Simulation summary

We ran PBE+D3(BJ) on W2MoReSe8 (Pm) (+1.2% uniaxial strain along [100]) and found that its volume is 20.4 Å³ per atom. Measurements on ZnS (F-43m) find a band gap of 3.7 eV (295 K, optical transmission). We ran GW (G₀W₀@PBE) on zinc-blende ZnS and found that its computed band gap is 3.13 eV.